| Formula | Symmetry | Functional | Result | experimental value |
|---|---|---|---|---|
| Ge3Si | Cm | DFT (PBE) | minimum first-shell distance around Si 2.383 Å; distance from Si to its farthest first-shell neighbor 2.442 Å | - |
| alpha-SnO | P4/nmm | optB86b-vdW | volume per atom 18 A^3/atom | volume = 18.13 Å³/atom (296 K, diffraction) |